Calculated properties

formula & space group & case & method & remark & theoretical band-gap energy [eV] & experiment \\
\hline
SrTiF5 & C2/c & at 4.5 GPa & GW (G0W0@r2SCAN) & - & 3.93 & - \\
Sr2Mg2HfScAu4 & C222 & - & optPBE-vdW & - & 0.00 & - \\
CdCu2S4Ti & I-42m & -0.5% [100] uniaxial strain & r2SCAN50 & - & 4.57 & - \\
chalcopyrite zinc germanium arsenide & - & at 2 GPa & GW (G0W0@HSE06) & - & 1.54 & ZnGeAs2 (I-42d) at ambient pressure: band gap = 1.15 eV \\
hafnium silicate (HfSiO4) & P6_3mc & - & HSE06 & - & 6.36 & HfSiO4 (amorphous): band gap = 6.0 eV \\
Ca2CuGaRh & Imm2 & - & HSE06 & - & 0.00 & - \\
GaIn2P3 & P3m1 & - & PBE0 & - & 2.04 & - \\
ordered In0.5Sc0.5N & I-42d & - & revTPSS & - & 1.72 & - \\
TiTe2 & P63mc & +4.5% biaxial strain in the (0001) plane, other dimensions held & v2-sregTM & - & 0.00 & unstrained TiTe2 (P-3m1): band gap = 0 eV (metallic, no gap) \\
As3GaIn6P4 & R3m & - & GW (G0W0@r2SCAN) & - & 0.86 & - \\
Al2AsIn4Sb5 & P3m1 & under biaxial strain of +2% in the (0001) plane & r2SCAN+D3(BJ) & doubtful: the gap is so narrow that the bands may be crossed or inverted & 0.08 & - \\
Al2PAs & R3m & +2.25% biaxial strain in the (0001) plane & TASK & - & 2.32 & - \\
HfTiSi & I4/mmm & - & r2SCAN & - & 0.00 & - \\
H8PdPtSr2 & C2/m & - & HSE12+SOC & - & 2.56 & - \\
C3Ge2Si4Sn & Cm & - & LDA & - & 0.00 & - \\
F2HNa3 & P-3m1 & - & B1WC & - & 4.68 & - \\
Al5P3As2 & R3m & -1.2% biaxial strain in the (0001) plane & SCAN0 & - & 2.82 & - \\
Cd2Hg2S2SeTe & Pm & +2% [010] uniaxial strain & WC & - & 0.00 & - \\
Cd6S5Se & C222 & - & M06-HF & - & 6.57 & - \\
ordered Ba0.5Sr0.5Zn & P4/mmm & - & HSE06 & - & 0.00 & - \\
CuNaS & P-6m2 & - & HSE06 & - & 1.35 & - \\
BaIn2Te2Se2 & C2 & - & HSE06 & - & 2.31 & - \\
CdF6RbY & P312 & - & TM & - & 5.11 & - \\
CuGaSTe & I212121 & - & HSE06 & - & 1.39 & - \\
CuGaSSe & I2_12_12_1 & - & HSE06 & - & 1.74 & CuGaSSe (I-42d): optical gap = 1.92 eV (absorption) \\
AlInSe2Te & Cm & under biaxial strain of +1.6% in the (001) plane & rVV10 & - & 0.00 & - \\
AuCsSe2Zn & Cmme & - & BEEF-vdW & - & 1.75 & - \\
La2Pd2SnAs & P-6m2 & - & vdW-DF-cx & - & 0.00 & - \\
Br6CdPbTl2 & R3 & with the lattice vectors of Tl2SrPbBr6 & DD-PBE0 & - & 3.74 & - \\
AsBiSeTe2 & P2/m & - & r2SCAN0 & - & 1.32 & - \\
HNaSn & P2_1/m & - & HSE12 & - & 0.47 & - \\
C2MoSc2 & C2/c & - & optB86b-vdW & - & 0.00 & - \\